Crystal & Symmetry & System & Method & Remark & Result & lab value \\
\hline
K2Ag2SeTe & P4mm & +0.8% uniaxial strain along [001] & DFT (PBEsol) & - & softest optical mode frequency at q = 0 (negative if unstable) 20.07 cm^-1 & - \\
CNZr$_2$ & P4/mmm & +3% uniaxial strain parallel to [001] & DFT (PBEsol) & - & density of states within about 0.2 eV of the Fermi energy 0.257 states/eV per atom; mean Fermi velocity ⟨v$_F$⟩ 7.917 10⁵ m/s; strain energy 15.25 meV per atom; uniaxial stress σ (positive in tension) 12.92 GPa & - \\
Mo-Al compound MoAl$_5$ & P6$_3$22 & +2% uniaxial strain parallel to [0001] & DFT (PBEsol) & - & average volume per atom 15 A^3/atom & unstrained MoAl5 (P6322): volume = 15.43 Å³/atom (diffraction) \\
S$_5$Se$_3$W$_4$ & Cm & Cm-ordered, unlike-pair fraction 45% & GW (G0W0@PBE) & - & computed E$_g$ (direct) 1.461 eV & - \\
platinum ruthenium nickel silicide PtRuNi$_2$Si$_4$ & Pm & - & SevenNet-0 (machine-learned potential) & without LO-TO splitting & ω$_{max}$(Γ) 363 cm^-1 & - \\
gallium aluminum phosphide GaAlP$_2$ & R3m & - & GFN1-xTB (tight binding) & - & average volume per atom 22 A^3/atom & - \\
LaBiSc2O6 & P4/mmm & - & DFT (PBE) & - & formation energy from the elements -2.7 eV per atom & - \\
yttrium lutetium tantalum oxide YLuTa$_2$O$_8$ & P2 & - & DFT (r2SCAN) & - & cell length a 5.094 Å; b 5.445 Å; c lattice constant 5.281 Å; theoretical density 8.597 g/cm3; average nearest-neighbor distance ⟨d$_{NN}$⟩ 1.975 Å; ∠(a, c) of the conventional cell 96.30 degrees & - \\
magnesium cadmium calcium oxide Mg$_2$CdCaO$_4$ & Cm & - & DFT (PBEsol) & - & harmonic average of the effective mass of holes over crystal directions 2.478 m_e; Hill-averaged shear modulus G$_H$ 28.54 GPa; Hill-averaged Young's modulus 78.23 GPa; Poisson's ratio (Voigt–Reuss–Hill average) 0.371; longitudinal sound speed in the polycrystalline material 6.002 km s⁻¹ & - \\
molybdenum(IV) sulfide & - & two-dimensional structure, uniaxial strain of -1.5% parallel to the shortest primitive vector & DFT (PBE) & - & average electron effective mass 0.48 m_e & - \\
GeSi & I$\bar{4}$m2 & - & GFN1-xTB (tight binding) & - & Hill-averaged shear modulus G$_H$ 39.54 GPa; Hill-averaged Young's modulus 101.6 GPa; elastic modulus C$_{11}$ 137.1 GPa; elastic modulus C$_{12}$ 41.30 GPa; elastic modulus C$_{13}$ 59.34 GPa & - \\
zincblende gallium monophosphide & F$\bar{4}$3m & - & DFT (PBE) & - & bulk modulus B 77 GPa & bulk modulus = 88.7 GPa (zincblende) \\